Computed values

crystal; space group; system; method; remark; result; observed
InGaAl₂N₄; Pm, no. 6; neutral In on the Ga site (In_Ga), 32-atom cell, from the pure elements; PET-OMat-S (machine-learned potential); -; E_f 1.61 eV; -
TiSSe; P3m1, no. 156; -; SevenNet-0 (machine-learned potential); doubtful: it includes the strain energy of another functional's geometry; heat of formation -1.20 eV atom⁻¹; -
bct Sn; I4/mmm, no. 139; -; DFT-PBE; doubtful; volume per atom 27.7 Å^3/atom; volume = 29.51 Å³/atom (diffraction)
CsCl-type FeAl; -; (110) face, 6.1 Å film; DFT-PBE; -; work function φ 4.71 eV; -
TiPdSi; F-43m; (110) surface, 4.1 Å film; HSE03; doubtful: the step to a band edge, which was taken from another method's bands, may not hold here; computed bandgap energy 0.57 eV; -
LaPd₅; P6/mmm, no. 191; -; DFT-PBEsol; -; density of states N(E) averaged over approximately EF ± 0.4 eV 0.725 states/eV per atom; -
WMoSe4; Pmma; sheet, 1 layer; HSE06@PBE; -; conduction band minimum below the vacuum level 3.43 eV; -
tetragonal scheelite BiVO4; I41/a; (001) surface, 11.6 Å film; DFT (r2SCAN); -; "mean nearest-neighbour (NN) spacing 1.823 Å; film thickness measured between the outermost atomic centers 10.44 Å; separation of the closest pair of atoms 1.664 Å"; -